Simulation summary

| Formula | Symmetry | System | Functional | Remark | Result | measured |
|---|---|---|---|---|---|---|
| W | Pm-3n | +2.4% biaxial strain in the (110) plane | HSE06 | - | lowest optical phonon frequency at Γ (imaginary shown as negative) 88.64 cm^-1 | - |
| SrCaMgAsSb | Cmc21 | - | LDA | - | average electron effective mass 0.26 m0 | - |
| Y2CoNiB2N2 | P-4m2 | - | HISS | - | calculated energy gap 0.00 eV | - |
| V | Pm-3n | - | PBEsol | - | bulk modulus K 196 GPa | V (Im-3m): bulk modulus = 156 GPa (polycrystal, 298 K) |
| YTeO | Cmce | - | SevenNet-l3i5 (machine-learned potential) | - | lowest optical phonon frequency at Γ (imaginary shown as negative) 43.70 cm^-1 | - |
| TlTeS | P1 | +2.25% biaxial strain in the (001) plane, other dimensions held | r²SCAN | doubtful | ε$_{s}$ 21.7 | - |
| Sc$_{2}$Si$_{3}$Ge | R-3m | - | PBEsol | - | atomic volume 16.2 A^3/atom | - |
| Pd$_{2}$PtCu | P4/mmm | - | SevenNet-0 (machine-learned potential) | - | E$_{f}$ -0.06 eV atom⁻¹ | - |
| CoWF$_{6}$ | R-3 | - | LDA | doubtful: it relaxed to a cell whose proportions differ from the given one's by over 8% | E$_{f}$ -2.47 eV atom⁻¹ | - |
| wurtzite GaAs | P63mc | +4.5% shear strain between [0001] and [11-20] | HSE06 | - | calculated energy gap 1.18 eV | unstrained GaAs (F-43m): band gap = 1.42 eV (300 K, bulk) |
| AgBC$_{4}$N$_{4}$ | P-43m | -3% uniaxial strain along [001] | r²SCAN+rVV10 | - | calculated energy gap 4.49 eV | - |
| monoclinic CaSi$_{2}$O$_{5}$ | - | - | PBEsol | - | E$_{f}$ -2.98 eV atom⁻¹ | CaSi2O5 (P-1): formation enthalpy = -2483 kJ/mol (by high-temperature oxide melt calorimetry) |
| BaCaCuAg | Amm2 | - | HSE06 | doubtful: it includes the strain energy of another functional's geometry | E$_{f}$ -0.13 eV atom⁻¹ | - |
| ReIr$_{5}$ | Cmmm | +1.5% biaxial strain in the (001) plane | r²SCAN | - | distance from iridium to the furthest atom in its first coordination sphere 2.874 Å; strain along the (001) plane normal -1.184 % | - |
| InGaAl3P5 | Imm2 | - | GFN1-xTB (tight binding) | - | atomic volume 22.5 A^3/atom | - |
| MgCu | Cmcm | - | PET-OMAD-S (machine-learned potential) | - | E$_{f}$ -0.04 eV atom⁻¹ | - |
| Al$_{2}$B$_{3}$N$_{5}$ | I-4m2 | at 2 GPa | HSE06 | - | atomic volume 7.4 A^3/atom | - |
| MgZnSi | F-43m | - | BEEF-vdW | doubtful | excess enthalpy over a mechanical mixture of Fm-3m Mg$_{2}$Si and Fm-3m Zn$_{2}$Si -12.53 meV per atom | - |
| MgLaNi$_{2}$Ge$_{2}$ | P-3m1 | - | r²SCAN | - | bulk resistivity × MFP, c direction 19.14 10⁻¹⁶ Ω m² | - |
| GaAl$_{3}$As$_{2}$PSb | Pm | -0.5% biaxial strain in the (001) plane | HSE06 | - | calculated smallest direct gap 0.941 eV; total energy per atom referenced to zero strain 0.598 meV per atom; mean biaxial stress (tension positive) -0.809 GPa | - |
| SiGe$_{5}$P$_{8}$ | Cc | - | PBEsol | - | lowest optical phonon frequency at Γ (imaginary shown as negative) 53.94 cm^-1 | - |
| fergusonite LuNbO4 | C2/c | - | HSE06 | - | atomic volume 11.9 A^3/atom | - |
| SrSn$_{2}$N$_{2}$ | R-3m | - | r²SCAN+rVV10 | - | average electron effective mass 0.45 m0 | - |
| Al$_{4}$SnSb$_{2}$Te | I-42m | - | LMBJ | - | harmonic average of the effective mass of holes over crystal directions 0.239 m0 | - |